Calculated properties

[PET-MAD-S 1.6 (machine-learned potential)] trigonal SiSn (P3m1, #156): elastic constant C44 = 26.27 GPa, ν (Hill average) = 0.270, empirical-model Hv = 4.787 GPa, v_L (polycrystal) = 4.749 km s⁻¹, S-wave velocity of the polycrystalline material = 2.667 km s⁻¹, Θ_D (elastic) = 293.3 K
[PET-OMat-S (machine-learned potential)] tetragonal NiCu2Ag (P4/mmm, #123): elastic constant C44 = 77.37 GPa, ν (Hill average) = 0.350, v_L (polycrystal) = 4.668 km s⁻¹, S-wave velocity of the polycrystalline material = 2.241 km s⁻¹, Θ_D (elastic) = 319.3 K
[PBEsol] fcc Sc: elastic constant C44 = 35.39 GPa, ν (Hill average) = 0.299, v_L (polycrystal) = 5.262 km s⁻¹, S-wave velocity of the polycrystalline material = 2.818 km s⁻¹, Θ_D (elastic) = 326.8 K; vs lab value: Sc (P63/mmc): longitudinal speed of sound 5.57 km/s, transverse speed of sound 3.07 km/s, Debye temperature 360 K (low-temperature value); Sc (α, P63/mmc): Poisson's ratio 0.28
[PET-MAD-S 1.6 (machine-learned potential)] Sc2AgCu (P4mm): elastic constant C44 = 49.57 GPa, ν (Hill average) = 0.302, v_L (polycrystal) = 4.558 km s⁻¹, S-wave velocity of the polycrystalline material = 2.427 km s⁻¹, Θ_D (elastic) = 302.8 K
[SevenNet-l3i5 (machine-learned potential)] trigonal NbSi7C8 (P3m1, #156): elastic constant C44 = 72.11 GPa, ν (Hill average) = 0.285, v_L (polycrystal) = 9.608 km s⁻¹, S-wave velocity of the polycrystalline material = 5.271 km s⁻¹, Θ_D (elastic) = 788.4 K
[PBEsol] tetragonal RuAl2 (I4/mmm, #139): elastic constant C44 = 173.5 GPa, ν (Hill average) = 0.213, v_L (polycrystal) = 7.451 km s⁻¹, S-wave velocity of the polycrystalline material = 4.502 km s⁻¹, Θ_D (elastic) = 619.5 K; vs lab value: RuAl2 (orthorhombic TiSi2 type, Fddd): Debye temperature 520 K (ceramic, from elastic constants, ultrasonic pulse echo)
[PET-OMAD-S (machine-learned potential)] rhombohedral ZnPbSSe (R3m, #160): elastic constant C44 = 27.03 GPa, ν (Hill average) = 0.365, v_L (polycrystal) = 3.542 km s⁻¹, S-wave velocity of the polycrystalline material = 1.635 km s⁻¹, Θ_D (elastic) = 197.0 K
[PET-OMat-S (machine-learned potential)] Ba2TiMnO6 (P4/mmm) (remark: not the ground state): elastic constant C44 = 110.0 GPa
[PBE] tetragonal NbAs (I41md, #109): elastic constant C44 = 72.50 GPa, ν (Hill average) = 0.279, v_L (polycrystal) = 5.875 km s⁻¹, S-wave velocity of the polycrystalline material = 3.251 km s⁻¹, Θ_D (elastic) = 412.9 K; vs lab value: Debye temperature 450 K (Weyl semimetal phase, single crystal, calorimetric, thermal relaxation calorimetry)
[MACE-MPA-0 (machine-learned potential)] trigonal MgAl2HfO6 (P-3m1, #164): elastic constant C44 = 102.9 GPa, ν (Hill average) = 0.338, v_L (polycrystal) = 6.790 km s⁻¹, S-wave velocity of the polycrystalline material = 3.360 km s⁻¹, Θ_D (elastic) = 510.2 K
[MACE-MPA-0 (machine-learned potential)] trigonal GaAl2B3As6 (P3m1, #156): elastic constant C44 = 31.85 GPa, ν (Hill average) = 0.294, empirical-model Hv = 5.412 GPa, v_L (polycrystal) = 5.220 km s⁻¹, S-wave velocity of the polycrystalline material = 2.818 km s⁻¹, Θ_D (elastic) = 353.6 K
[rigid-ion Morse (force field)] rhombohedral Mg2SnGeO6 (R3, #146): elastic constant C44 = 107.9 GPa, ν (Hill average) = 0.276, v_L (polycrystal) = 8.019 km s⁻¹, S-wave velocity of the polycrystalline material = 4.463 km s⁻¹, Θ_D (elastic) = 678.0 K